hexagonal SrNbO3 in P63mc, under 15 GPa pressure by r2SCAN => cell volume per atom 13 Å^3/atom [experiment: SrNbO3 (Pnma) at ambient pressure: volume 13.07 Å³/atom (diffraction)]
tetragonal CoPtNi2Ag4 in I4mm by HSE06 (remark: doubtful) => bulk modulus B0 115 GPa
Fe3Pt in Immm by PET-OMat-S (machine-learned potential) => minimum optical phonon frequency ω_min at the Γ point (imaginary modes negative) 97.61 1/cm
orthorhombic ScRu2BP in Cmcm by r2SCAN => cell volume per atom 14 Å^3/atom
monoclinic Ag2MnSiSSe3 in Cm by HSE06 => calculated electronic band gap 1.8 eV
trigonal CaLaPd2As2 in P-3m1, -1.5% equibiaxial strain in (0001) by r2SCAN => cell volume per atom 22 Å^3/atom
tetragonal ZrTiN2H2 in P4mm by MACE-MPA-0 (machine-learned potential) => elastic modulus C11 165.7 GPa, elastic modulus C12 188.4 GPa, elastic modulus C13 29.76 GPa, elastic modulus C33 210.8 GPa, elastic modulus C44 -23.06 GPa
monoclinic Cu4SiGeTe6 in Cm by AM05 => density of states within about 0.4 eV of the Fermi energy 0.231 states/eV per atom
orthorhombic copper scandium oxide in Fdd2 by HSE06 => calculated Eg^dir 3.809 eV [experiment: CuScO2 (3-layer polytype, R-3m): optical gap 3.88 eV (powder, UV-vis absorption spectra)]
tetragonal Bi2VAlO6 in P4/mmm by HSEsol => magnetization M 0.2 μB per atom
LaLiIn5 in P4/mmm by r2SCAN+SOC => E_form -0.4 eV atom⁻¹
trigonal Hf3TiC2Te2 in P-3m1 by r2SCAN => crystallographic density Dx 10.59 g/cm3, average distance from each atom to its closest neighbor 2.447 Å, a-axis length 3.479 Å, lattice constant c 25.81 Å, average of the 6 shortest interatomic distances from the Te site 2.910 Å
monoclinic C2F6Se in P21/m by HSE06+D3 => calculated Eg^dir 4.385 eV
cubic MgNi2Al in Fm-3m by HSE06 => E_form -0.4 eV atom⁻¹
ZrIr2Co in P4/mmm, -2.4% biaxial strain in the (100) plane by mBEEF => density of states within about 0.2 eV of the Fermi energy 0.732 states/eV per atom, Fermi-surface average of vF 4.420 10⁵ m/s, energy difference ΔE with respect to the unstrained lattice 25.94 meV atom⁻¹, mean biaxial stress (tension positive) -12.35 GPa
chalcopyrite magnesium germanium arsenide by mBEEF => onset of the high-absorption region (α ≥ 10/μm) 2.076 eV, reflectivity at 589 nm 38.53 %, refractive index at 589 nm 4.195, optical constant k at λ = 589 nm 0.556, refractive index at 193 nm 1.579, optical constant k at λ = 193 nm 2.279